Computed values

According to PBEsol, rutile SnO$_2$(100) (9.5 Å thick film) has a valence band maximum below the vacuum level of 8.08 eV. Experimentally, SnO2 (rutile, P42/mnm) has an ionisation energy of 8.5 eV.
According to PW91, ZnCd$_3$Se$_2$Te$_2$(010) (Cm, no. 8) (4.4 Å thick film) has a valence band maximum below the vacuum level of 5.58 eV.
At the PBEsol level, CsO$_3$Cl(100) (Pmn2$_1$, no. 31) (13.1 Å thick film) shows a valence band maximum below the vacuum level of 6.26 eV.
At the PBEsol+D3 level, a two-dimensional crystal of Sn$_5$MgO$_6$ (Pmm2, no. 25) (1 ML) (remark: doubtful) shows a valence band maximum below the vacuum level of 5.28 eV.
At the LDA level, a two-dimensional crystal of GaInS$_2$ (P6$_3$mc, no. 186) (3L) (remark: doubtful) shows a valence band maximum below the vacuum level of 6.50 eV.
At the PBE+D3(BJ) level, CuPt-ordered AlGaAs$_2$(11$\bar{2}$0) (R3m, no. 160) (6.1 Å thick film) shows a valence band maximum below the vacuum level of 5.11 eV.
According to WC, Cd$_2$SrP$_2$(0001) (P$\bar{3}$m1, no. 164) (22.0 Å thick film) has a valence band maximum below the vacuum level of 4.26 eV.
According to LDA+SOC, a two-dimensional crystal of CdI2-type HfSe$_2$ (3L) has a valence band maximum below the vacuum level of 5.51 eV.
At the PBE0@PBE level, Pb$_3$SeTe$_2$(110) (I4/mmm, no. 139) (9.5 Å thick film) shows a valence band maximum below the vacuum level of 4.99 eV.
According to optB88-vdW, the (010) surface of ScAl3N4 (Cm) (4.8 Å film) has a valence band maximum below the vacuum level of 4.88 eV.
At the LDA level, the (001) surface of YN (Fm-3m) (14.5 Å film) shows a valence band maximum below the vacuum level of 3.49 eV.
At the BLYP level, Ga$_2$InP$_2$As(100) (Imm2, no. 44) (8.1 Å thick film) shows a valence band maximum below the vacuum level of 4.74 eV.
According to SCAN, YOCl(101) (P4/nmm, no. 129) (9.9 Å thick film) has a valence band maximum below the vacuum level of 6.62 eV.
At the HSE06@PBE level, a sheet of MoSeTe (Pmma) (1 layer) shows a valence band maximum below the vacuum level of 5.08 eV.
At the r²SCAN+D3(BJ)-ATM level, the (010) surface of NbVO5 (Cm) (9.2 Å film) shows a valence band maximum below the vacuum level of 7.01 eV.
According to r2SCAN, CuPt-ordered GaInAs$_2$(11$\bar{2}$0) (R3m, no. 160) (8.3 Å thick film) has a valence band maximum below the vacuum level of 5.19 eV.
According to HSE06+D3(BJ), a two-dimensional crystal of Ga$_2$In$_2$Se$_3$Te (remark: doubtful) has a valence band maximum below the vacuum level of 5.75 eV.
According to PBE, CaGeSi(11$\bar{2}$0) (R3m, no. 160) (9.8 Å thick film) has a valence band maximum below the vacuum level of 3.25 eV.
At the HSE06 level, alpha-quartz SiO$_2$(10$\bar{1}$0) (P3$_2$21, no. 154) (11.4 Å thick film) (remark: doubtful: the cell's symmetry or starting geometry may have kept it from a lower structure) shows a valence band maximum below the vacuum level of 8.51 eV. In experiments on SiO2 (amorphous), the ionisation energy is 9.4 eV.
According to LDA, delafossite CuLaO$_2$(11$\bar{2}$0) (7.7 Å thick film) has a valence band maximum below the vacuum level of 3.95 eV.
At the LDA level, AlPO$_4$(001) (P2$_1$, no. 4) (4.5 Å thick film) shows a valence band maximum below the vacuum level of 8.57 eV.
At the PBE+D3(BJ) level, a two-dimensional crystal of BiSbSTe$_2$ (R3m, no. 160) (1 ML) (remark: doubtful) shows a valence band maximum below the vacuum level of 5.09 eV.
According to PBEsol, HgYCsSe$_3$(110) (Cmcm, no. 63) (12.2 Å thick film) has a valence band maximum below the vacuum level of 5.25 eV.
According to r2SCAN, a two-dimensional crystal of ZrSSe (Cm, no. 8) (2L) (remark: doubtful) has a valence band maximum below the vacuum level of 6.35 eV.
At the PBEsol0 level, the (11-20) surface of CdZnO2 (P3m1) (16.8 Å film) shows a valence band maximum below the vacuum level of 6.94 eV.
At the PBEsol level, the (010) surface of SnHfS3 (Pnma) (3.7 Å film) shows a valence band maximum below the vacuum level of 6.27 eV.
At the LDA level, SiGe(11$\bar{2}$0) (P$\bar{3}$m1, no. 164) (d$_{slab}$ = 9.9 Å, hydrogen termination) shows a valence band maximum below the vacuum level of 4.71 eV.
According to PBEsol, AuRbO$_2$(100) (Cmcm, no. 63) (7.1 Å thick film) has a valence band maximum below the vacuum level of 3.74 eV.
According to PBEsol, TiSiC$_2$(11$\bar{2}$0) (P3m1, no. 156) (8.1 Å thick film) has a valence band maximum below the vacuum level of 4.38 eV.
At the PW91 level, HgCdTe$_2$(11$\bar{2}$0) (P3m1, no. 156) (11.7 Å thick film) shows a valence band maximum below the vacuum level of 5.18 eV.
At the AM05 level, neutral Se$_\text{S}$ in a sheet of HfSSe (36 atoms per supercell) shows a valence band maximum below the vacuum level of 5.76 eV.
At the PBEsol level, C(111) (Fd$\bar{3}$m, no. 227) (d$_{slab}$ = 4.1 Å, hydrogen termination) shows a valence band maximum below the vacuum level of 4.07 eV.